Within LDA, InAlB2N4 in P3m1 is found to have an orientationally averaged effective hole mass (harmonic average) of 0.916 m_0.

Within LDA, Pt4S2SeTe5 in P3m1, trigonal is found to have a DOS within ~0.4 eV of EF of 0.515 states/eV per atom.

Experimentally, unstrained CdSe (zincblende, F-43m) has a band gap of 1.7 eV (300 K). zinc-blende cadmium selenide (-3% uniaxial deformation along [001]) was studied in B3LYP, where its calculated VBM–CBM gap equals 1.48 eV.

In experiments on CdCr2S4 (Fd-3m), the volume is 19.05 Å³/atom (diffraction). spinel CdCr2S4 in Fd-3m was studied in PBEsol, where its atomic volume equals 18.7 Å³ per atom.